Computed values

Calculations on Ni1 O7 Si2 Ti1 (space group P1) with r2SCAN+U (remark: the magnetic order is undecided) yield a maximum local moment m_max of 1.72 Bohr magnetons, a saturation magnetic polarisation Js of 0.00 T and a min(E_non-FM) − EFM of 0.0 meV per magnetic atom. Calculations on Ca1 Cu3 O12 V4 (space group R-3) with r2SCAN+U yield a volume per atom of 9.7 Å³/atom. Experiment gives Ca1 Cu3 O12 V4 (Im-3) a volume of 9.66 Å³/atom (diffraction). Calculations on Ge1 Ir1 (space group Pnma) with r2SCAN meta-GGA yield a r2SCAN square-wire resistivity ρ (w = 8 nm, T = 300 K) of 27.5 micro-ohm cm. With r2SCAN meta-GGA, we obtain for Cu3Ge2 (space group Pnma) a shear elastic modulus of 38 GPa and a Young's modulus of elasticity of 103 GPa. With Boltzmann equation in r2SCAN, with Cd's mass set to 65.4, we obtain for Cd1 S5 Zn4 (space group R3m) (temperature: 300, mass of: Cd, mass: 65.4) a wave-like tunneling fraction of the lattice thermal conductivity at room temperature from the Boltzmann transport equation in r2SCAN with the mass of one element altered of 1.26 %, a four-phonon contribution to the total scattering rate of heat-carrying phonons at room temperature with one element's mass modified (BTE, r2SCAN) of 23.0 %, a phonon mean free path at 50% cumulative lattice thermal conductivity at room temperature (BTE, r2SCAN, one element's mass changed) of 163.6 nm, a κL along a at room temperature (BTE, r2SCAN, one element's mass modified) of 15.36 W/(m·K), a b-axis lattice thermal conductivity at room temperature (BTE, r2SCAN) with the atomic mass of one element changed of 15.36 W/(m·K) and a c-axis lattice thermal conductivity at room temperature from the Boltzmann transport equation in r2SCAN with the atomic mass of one element altered of 12.65 W/(m·K). Calculations on the (001) surface of BaSr3OTe3 (space group P4/nmm) with r2SCAN meta-GGA yield a surface formation energy of 0.17 J/m^2. With r2SCAN+rVV10, we obtain for Bi1 F1 N1 (space group R3m) a volume per atom of 14.7 Å³/atom. Calculations on Al1 H6 Y1 (space group R-3m) with r2SCAN+rVV10 yield a volume per atom of 8.4 Å³/atom. Calculations on Lu1 O4 P1 (space group P6222) with HSE06 hybrid DFT yield a calculated band gap of 7.15 eV. Measurements on Lu1 O4 P1 (I41/amd) find a band gap of 8.27 eV (approximate value). With r2SCAN with the gap of HSE06, with independent particles, we obtain for Be2 Te5 Zn3 (space group C2) a k_film(633 nm) of 0.00 and a real part of the film's complex refractive index at 633 nm of 2.87. Calculations on La1 S1 Se1 (space group P21/c) with HSE06 hybrid DFT yield a calculated band gap of 0.32 eV. Calculations on Cr1 La1 O6 Te1 (space group P-31c) with Boltzmann equation in r2SCAN+U yield a coherence fraction κC/κL at room temperature (r2SCAN+U, BTE) of 3.76 % and a mean fractional linewidth ⟨Γ/ω⟩ at room temperature from the r2SCAN+U phonon Boltzmann equation of 0.94 %. Calculations on Br1 Cu4 Ge2 H1 I4 (space group P-3m1) with HSE06+D3 yield a formation energy from the elements of -0.21 eV/atom. With r2SCAN, with HSE06's ε∞, we obtain for Ca1 Mg1 Mn2 O4 (space group Pc) a maximum thickness-extensional electromechanical coupling k_t² of 16.9 %, a piezoelectric voltage coefficient g33 along the direction of its maximum of 232.1 mV m/N, a maximum energy harvesting figure of merit e31,f²/ε of 29.6 GPa and a k²_max (thickness-shear mode) of 31.8 %. Calculations on Fe1 N1 (space group F-43m) with HSE06 hybrid DFT yield a highest zone-centre vibrational wavenumber from HSE06, excluding the LO shift of 525 cm⁻¹, a HSE06 differential Raman cross section per unit volume of the most intense peak above 50 cm⁻¹ of 3692.4 10⁻⁹ per cm and steradian, a total Raman dS/dΩ (HSE06, non-LO modes with ω > 50 cm⁻¹) of 3692.4 10⁻⁹ per cm and steradian, a HSE06 area fraction of the strongest peak in the Raman spectrum of 100 % and a dominant Raman peak frequency from the HSE06 hybrid functional of 525 cm⁻¹. Calculations on Ni3InGe2 (space group P6/mmm) with r2SCAN meta-GGA yield an incompressibility of 144 GPa.